Simulation summary

Crystal  Space group  Method  Result  experiment
MnCoSb  P-43m, #215  r2SCAN  computed band gap 0.0 eV  -
Al2ReO6  P-31m  r2SCAN  largest atomic moment 0.52 μB; magnetisation 0.14 T; size of the spin polarisation at Fermi level 100 %; lead of parallel spins over the best other order 27 meV per magnetic atom  -
LiSm2IrO6  P2_1/c, #14  r2SCAN  volume 12 Å³ per atom  volume 11.79 Å³/atom (diffraction)
Cs2Mn2AsN  P4mm, #99  r2SCAN  largest atomic moment 3.35 μB; magnetisation 0.00 T; size of the spin polarisation at Fermi level 0.0 %; lead of parallel spins over the best other order -412.3 meV per magnetic atom  -